Computed values

Ca2SnO4 (P2_1/m, no. 11), at 4 GPa by rigid-ion Morse (force field) => volume 14.9 Å^3/atom [measured: Ca2SnO4 (Pbam) at ambient pressure: volume = 13.02 Å³/atom (diffraction)]
AgAuSn (R-3m, no. 166) by HSE (remark: doubtful: it includes the strain energy of another functional's geometry) => total energy with respect to the F-43m structure 20.74 meV per atom
Bi2Se2Te (R3m, no. 160) by GFN1-xTB (tight binding) => volume 27.1 Å^3/atom [measured: Bi2Se2Te (R-3m): volume = 29.43 Å³/atom (diffraction)]
ordered Cs1.5Li1.5P (R-3m, no. 166), on the lattice of Cs3Li3As2 by SCAN+rVV10 => calculated min. direct gap 1.979 eV
Li2AcGaSe3S (Cm, no. 8) by SCAN0 => calculated E_gap 3.90 eV
Ti2Ag3 (C2/m, no. 12) by r2SCAN+rVV10 => calculated E_gap 0.00 eV
In3Al2GaSb6 (P31m, no. 157) by PBE0-1/3 => calculated min. direct gap 1.933 eV
CaZrGeO5 (C2/c, no. 15), +0.8% biaxial strain in the (001) plane by CHGNet 0.3.0 (machine-learned potential) => total energy per atom referenced to zero strain 0.835 meV per atom, mean in-plane stress (negative in compression) 1.158 GPa
CrPd4 (I4/m, no. 87) by TASK (remark: not the ground state) => magnetization M 0.73 μB/atom
BaCaMg (I4mm, no. 107), on the lattice of BaCaZn by HISS+SOC => calculated E_gap 0.00 eV
ordered Sn0.375Si0.125Ge0.5 (Pmm2, no. 25), at 3 GPa by r²SCAN => volume 25.6 Å^3/atom
CaMg6Sc (P-6m2, no. 187), on the lattice of CaMg6Y by HSE => mean density of states in a window of roughly ±0.2 eV centred on EF 0.662 states/eV per atom
Sc4GaAlN6 (Amm2, no. 38) by r2SCAN+rVV10 => calculated min. direct gap 1.028 eV
In2BiSbS2 (Cm, no. 8), -3% uniaxial strain along [010] by r2SCAN+D3(BJ) => volume 29.5 Å^3/atom
CaCuTeF (P4/nmm, no. 129), +0.75% biaxial strain in the (001) plane by HSE (remark: without LO-TO splitting) => highest optical phonon frequency at Γ 275 cm-1
Ca3TaN3 (Cmcm, no. 63) by PET-OMat-S (machine-learned potential) => lowest optical-branch frequency at the BZ center (negative for an imaginary mode) 40.22 cm-1, average κL at 300 K 5.346 W/mK, orientation-averaged phonon thermal conductivity at 300 K for isotopically pure material 5.368 W/mK
YMn2O6 (P-31m, no. 162) by optB88-vdW => mean density of states in a window of roughly ±0.2 eV centred on EF 0.556 states/eV per atom, spin polarization ratio near the Fermi energy 100 %, maximum site-projected spin moment 2.382 μB
B4AlSb3As2 (Imm2, no. 44) by GGA-PBEsol => mean density of states in a window of roughly ±0.2 eV centred on EF 0.087 states/eV per atom
Ba4LiZn (P4/mmm) by r2SCAN+SOC => mean density of states in a window of roughly ±0.2 eV centred on EF 1.176 states/eV per atom
NaSr2InI2Br4 (P1, no. 1) by GGA-PBEsol => calculated E_gap 3.21 eV
TiZr2V (F-43m) by LDA => magnetization M 0.34 μB/atom
TiCoCuGa (F-43m), at 4 GPa by HSE => mean density of states in a window of roughly ±0.2 eV centred on EF 0.676 states/eV per atom, Fermi velocity averaged over the Fermi surface 3.380 10⁵ m/s
ordered CdS0.75Te0.25 (Cm, no. 8) by PET-OMAD-S (machine-learned potential) => G_VRH 15.48 GPa, Young's modulus (Voigt–Reuss–Hill average) 42.31 GPa, polycrystalline Poisson's ratio ν (Hill average) 0.367, longitudinal wave velocity of the polycrystalline aggregate 3.764 km/s, transverse elastic wave velocity in the polycrystal 1.726 km/s, Debye characteristic temperature from elastic data 193.3 K
PbSn4SeTe4 (I4/mmm) by GGA-PBEsol => lowest optical-branch frequency at the BZ center (negative for an imaginary mode) 14.19 cm-1
MnAu2 (I4/mmm, no. 139) by HSE (remark: without LO-TO splitting) => highest optical phonon frequency at Γ 177 cm-1
NaIn2GaI4 (P2/m), -0.75% uniaxial strain along [001] by PET-MAD-S 1.6 (machine-learned potential) => volume 38.1 Å^3/atom
RbAgS (P-6m2) by GGA-PBEsol => volume 26.2 Å^3/atom
TaRh (P4/mmm, no. 123) by GGA-PBEsol => volume 15.4 Å^3/atom
Sc2InY3N6 (P-3m1) by r²SCAN => lowest optical-branch frequency at the BZ center (negative for an imaginary mode) 77.59 cm-1, average κL at 300 K 10.12 W/mK, lattice thermal conductivity perpendicular to the c axis at 300 K 11.23 W/mK, c-axis κ_lat at 300 K 7.908 W/mK, orientation-averaged phonon thermal conductivity at 300 K for isotopically pure material 10.12 W/mK
La3YGePTe2 (Pm, no. 6) by GGA-PBEsol => volume 29.2 Å^3/atom
Nb3MoCN2 (Imm2, no. 44) by LDA => mean density of states in a window of roughly ±0.2 eV centred on EF 0.387 states/eV per atom
cubic perovskite KMgF3 by LDA => calculated E_gap 7.43 eV